Computed values

ordered Sn0.5Ge0.5Se0.5Te0.5 (space group Pmn21), +1.5% biaxial strain in the (010) plane
functional: rev-vdW-DF2
calculated smallest direct gap: 0.561 eV

TlIn2P3 (space group P3m1)
functional: PBE0
calculated smallest direct gap: 1.219 eV

chalcopyrite NaPN2 (space group I-42d)
functional: GW (G0W0@PBEsol)
calculated smallest direct gap: 6.699 eV

TeMoO6 (space group P4/mmm), at 5 GPa
functional: DFT-r2SCAN
calculated smallest direct gap: 1.755 eV

GaN (space group R-3m)
functional: DFT-r2SCAN
calculated smallest direct gap: 1.485 eV
measured: GaN (2H, P63mc): band gap = 3.44 eV (direct)

Si
functional: DFT-PBEsol
calculated smallest direct gap: 2.516 eV
measured: smallest direct gap = 3.5 eV (298 K, at zone centre)

GaAl2N3 (space group Immm), +2% biaxial strain in the (001) plane, other dimensions held
functional: DFT-PBE
calculated smallest direct gap: 2.503 eV
measured: GaAl2N3 (alloy, P63mc): band gap = 4.87 eV (film, optical transmittance and reflectance)

ordered AlAs0.75Sb0.25 (space group R3m), +2% biaxial strain in the (0001) plane
functional: PBE+D3(BJ)
calculated smallest direct gap: 0.688 eV

ordered In2S2.5Se0.5 (space group C2), -0.5% uniaxial strain along [100]
functional: HSE06@PBE
remark: doubtful: the step to a band edge, which was taken from another method's bands, may not hold here
calculated smallest direct gap: 1.432 eV

trigonal Ge2Sb2Te5
functional: HSE06@PBE
calculated smallest direct gap: 0.485 eV
measured: optical gap = 0.5 eV (hexagonal)

ordered Hf0.5Zr0.5O2 (space group I-4m2)
functional: rev-vdW-DF2
calculated smallest direct gap: 4.261 eV

AlInO3 (space group R3c), -4.5% uniaxial strain along [11-20]
functional: LAK
calculated smallest direct gap: 3.660 eV

monoclinic ZrO2, +3% biaxial strain in the (001) plane
functional: PBE0@PBE
calculated smallest direct gap: 6.199 eV
measured: unstrained ZrO2 (monoclinic, P21/c): smallest direct gap = 5.3 eV (electron energy loss spectroscopy)

ordered In0.25Ga0.25Al0.5N (space group Cm)
functional: PBE+D4
calculated smallest direct gap: 1.681 eV

ordered Ge1.5Si1.5N4 (space group R3), +1.5% uniaxial strain along [0001], other dimensions held
functional: HSE06@PBE
calculated smallest direct gap: 4.510 eV

Na4BN2Cl (space group P4/mmm)
functional: DFT-PBEsol
calculated smallest direct gap: 1.188 eV

ordered Ga0.75Al0.25N (space group P3m1)
functional: GW (G0W0@PBE)
calculated smallest direct gap: 3.611 eV
measured: Ga0.75Al0.25N (alloy, P63mc): band gap = 3.95 eV (film, 106 nm, 300 K, spectroscopic ellipsometry)

fluorite CeO2, +0.5% biaxial strain in the (001) plane
functional: DFT-r2SCAN
calculated smallest direct gap: 2.311 eV
measured: unstrained CeO2 (fluorite, Fm-3m): smallest direct gap = 3.37 eV (powder, diffuse reflectance)

orthorhombic perovskite CaTiO3
functional: r2SCAN0
calculated smallest direct gap: 4.961 eV
measured: smallest direct gap = 3.5 eV (orthorhombic perovskite, Gamma-Gamma, approximate)

GeSiO4 (space group P21/c)
functional: PBE0
calculated smallest direct gap: 5.365 eV

ordered PbS0.5Se0.5 (space group P4/mmm)
functional: DFT (LDA)
calculated smallest direct gap: 0.175 eV
measured: PbS0.5Se0.5 (alloy, Fm-3m): band gap = 0.33 eV (300 K)

ordered MoS0.5Se1.5 (space group P-3m1), -0.8% biaxial strain in the (0001) plane
functional: DFT (LDA)
calculated smallest direct gap: 1.548 eV

2H-AgAlO2, at 8 GPa
functional: r2SCAN+D3(BJ)
calculated smallest direct gap: 3.244 eV

rock salt SrS, +3.6% biaxial strain in the (110) plane
functional: DFT-HSE06
calculated smallest direct gap: 3.830 eV
measured: unstrained SrS (NaCl type, Fm-3m): smallest direct gap = 4.83 eV (single crystal, 2 K, direct gap at X point)